According to DFT (PBEsol), Na2Pb2S3 in C2/m has an electron band mass of 0.49 mₑ.

At the vdW-DF2 level, K2SeCl4 in I4/mmm (on the lattice of K2TeCl4) shows a wavenumber of the lowest-lying optical phonon at the Brillouin zone centre (negative if imaginary) of 56.55 1/cm.

According to HSE06 hybrid DFT, CuCdLa2Si2 in #187 has a wavenumber of the lowest-lying optical phonon at the Brillouin zone centre (negative if imaginary) of 58.13 1/cm.

At the HSEsol level, TaK3Se3S in #8 (remark: without LO-TO splitting) shows a maximum zone-center phonon frequency (no LO-TO splitting) of 441 1/cm.

At the HSE06 hybrid DFT level, ZrPdSn in P63mc shows a formation energy per atom of -0.91 eV per atom.

According to r2SCAN meta-GGA, Nb3ZrTi2N6 in P4/mmm has a density of states within about 0.4 eV of the Fermi energy of 0.451 states/eV per atom.

According to GW (G0W0@HSE06), SnHfS4 in #156 (+1.5% biaxial strain in the (0001) plane) has a computed minimum direct band gap of 3.012 eV.

At the N12 level, Zn3Au4Zr in #123 shows a formation energy per atom of -0.29 eV per atom.

According to HSE06 hybrid DFT, In4PAs2Sb in R3m has a computed electronic band gap of 0.00 eV.

According to MACE-MPA-0 (machine-learned potential), SrSn3O4 in P-62c has a wavenumber of the lowest-lying optical phonon at the Brillouin zone centre (negative if imaginary) of -119.3 1/cm.

According to DFT (PBEsol), AlZnSbS in #160 has an incompressibility of 57 GPa.

At the DFT (PBEsol) level, GaAl2CuLa in #107 (+3% biaxial strain in the (001) plane, other dimensions held) (remark: without LO-TO splitting) shows a maximum zone-center phonon frequency (no LO-TO splitting) of 276 1/cm.

According to DFT (PBEsol), AlAg2Zn2 in #139 has a formation energy per atom of -0.02 eV per atom.

According to DFT (PBEsol), InHg2KSe4 in #23 (+3% shear strain between [100] and [010]) has a strain energy per atom of 1.131 meV per atom and a τ_shear of 0.402 GPa.

At the PET-MAD-S 1.6 (machine-learned potential) level, AlTlCu2S3Se in #1 shows an incompressibility of 70 GPa.

At the MS-B86bl level, CdZn3Ca2Se4Te2 in #1 (remark: doubtful: it includes the strain energy of another functional's geometry) shows a formation energy per atom of -0.90 eV per atom.

According to PET-MAD-S 1.6 (machine-learned potential), InK2Cl5 in #5 (remark: without LO-TO splitting) has a maximum zone-center phonon frequency (no LO-TO splitting) of 299 1/cm.

At the PET-OMat-S (machine-learned potential) level, Au5Y in #189 (remark: without LO-TO splitting) shows a maximum zone-center phonon frequency (no LO-TO splitting) of 165 1/cm.

Measurements on unstrained NbSe2 (P-6m2) find a volume of 22.24 Å³/atom (diffraction). At the DFT-LDA level, 1T-niobium(IV) selenide (-0.75% uniaxial strain along [1-100]) shows a volume per atom of 20.1 Å³ per atom.

As measured, BS (rhombohedral layered r-BS, R-3m) has a highest zone-centre phonon of 1041 cm⁻¹ (powder, Raman scattering). According to r2SCAN+D3(BJ), boron monosulfide in #164 (remark: without LO-TO splitting) has a maximum zone-center phonon frequency (no LO-TO splitting) of 1049 1/cm.

At the vdW-DF-C09 level, Al4NiLaGe2 in #166 (+1% biaxial strain in the (0001) plane) shows a density of states within about 0.2 eV of the Fermi energy of 0.241 states/eV per atom.

At the r2SCAN meta-GGA level, CaC2N2S2 in #15 shows a computed electronic band gap of 3.82 eV.

According to HISS, MnHfCl6 in R-3 has a computed electronic band gap of 5.26 eV.

According to HSE12s, La3CdO in #221 has a computed electronic band gap of 0.00 eV.

Measurements on unstrained SrTiO3 (Pm-3m) find an electronic permittivity of 6.1 (from refractive index squared) and a refractive index of 2.409 (single crystal, at 589 nm). At the r2SCAN meta-GGA level, tetragonal strontium titanium trioxide (+1% uniaxial strain along [100]) shows a wavenumber of the lowest-lying optical phonon at the Brillouin zone centre (negative if imaginary) of -122.0 1/cm, a direction-averaged optical dielectric constant of 5.654 and a mean long-wavelength refractive index of 2.378.

According to r2SCAN meta-GGA, PtCu5 in P2/m has a volume per atom of 12.2 Å³ per atom.

At the r2SCAN meta-GGA level, NaLi2AgI4 in I-42m (-1.5% uniaxial strain along [110]) (remark: without LO-TO splitting) shows a maximum zone-center phonon frequency (no LO-TO splitting) of 280 1/cm.

According to r2SCAN meta-GGA, gray tin (elemental tin) (-3% uniaxial strain along [110], other dimensions held) has an average nearest-neighbor distance of 2.807 Å, a smallest first-neighbour distance of tin of 2.807 Å and a maximum distance from Sn to its first-shell neighbors of 2.825 Å.

At the PBEsol+D3(BJ) level, PbCdSTe in P3m1 shows a formation energy per atom of -0.27 eV per atom.

According to HSE06 hybrid DFT, rock salt indium(II) selenide (+0.75% biaxial strain in the (001) plane) has a density of states within about 0.2 eV of the Fermi energy of 0.439 states/eV per atom, a mean magnitude of the group velocity on the Fermi surface of 9.172 10⁵ m/s, a strain energy per atom of 0.484 meV per atom and a mean biaxial stress (tension positive) of 0.408 GPa.

At the HSE06 hybrid DFT level, Mg2Be2SeTe3 in #115 (remark: without LO-TO splitting) shows a maximum zone-center phonon frequency (no LO-TO splitting) of 490 1/cm.

At the r2SCAN meta-GGA level, strontium monoxide in #136 shows a wavenumber of the lowest-lying optical phonon at the Brillouin zone centre (negative if imaginary) of 46.33 1/cm.